First-principles data

At the HSEsol level, SrCN2 (strontium cyanamide) [Pnnm, No. 58] shows a formation energy from the elements of -0.90 eV/atom. In experiments on SrCN2 (phase not stated), the formation enthalpy is -72.5 kcal/mol (298 K).

According to r²SCAN, Ca6Al4Sb7As [Pm, No. 6] has a magnetic moment per atom of 0.00 μ_B/atom.

At the r²SCAN level, RbKBaYSe3I [P21/m, No. 11] shows a bulk modulus B0 of 25 GPa.

According to GGA-PBEsol, TaNiB2 [Pnma, No. 62] has a cell volume per atom of 9.4 Å3/atom. In experiments on it, the volume is 9.58 Å³/atom (diffraction).

At the rev-vdW-DF2 level, InGa3 [Pm-3m, No. 221] shows a density ρ of 6.41 g/cm³, an energy relative to competing phases of 39 meV atom⁻¹ and a DOS at EF of 0.42 per eV per atom.

According to r²SCAN, LaAg8Zn4 [I4/mmm, No. 139] has a density ρ of 9.10 g/cm³, an energy relative to competing phases of -5 meV atom⁻¹, an atomisation energy per atom of 2.68 eV/atom and a DOS at EF of 0.36 per eV per atom.

According to r²SCAN, ScAlO3 (scandium aluminate) [Pnma, No. 62] (temperature: 300, grain: 20) has a lattice thermal conductivity along the most conductive direction at 300 K (BTE, r2SCAN) of 34.80 W m⁻¹ K⁻¹, a lattice contribution to the thermal conductivity at 300 K (directional average, single isotope per element, r2SCAN + BTE) of 22.84 W m⁻¹ K⁻¹, a four-phonon scattering rate of heat-carrying phonons normalized to their total rate at 300 K (Boltzmann equation, r2SCAN functional) of 3.0 %, a κ-weighted median phonon MFP (r2SCAN, BTE, 300 K) of 64.4 nm, a κL along a at 300 K (BTE, r2SCAN) of 20.82 W m⁻¹ K⁻¹ and a lattice thermal conductivity along the b axis at 300 K (BTE, r2SCAN) of 34.80 W m⁻¹ K⁻¹.

At the HSE level, NaSiP3 [P-421m] shows a magnetic moment per atom of 0.00 μ_B/atom.